DFT results

GGA-PBEsol predicts that ordered CuS0.5Se0.5 (P3m1) (-2% isotropic strain within the (100) plane) has a volume of 17.4 Å³/atom.
BKS (force field) predicts that α-quartz SiO2 (P3121) has a volume of 12.7 Å³/atom. Measurements on SiO2 (P3121) find a volume of 12.58 Å³/atom (diffraction).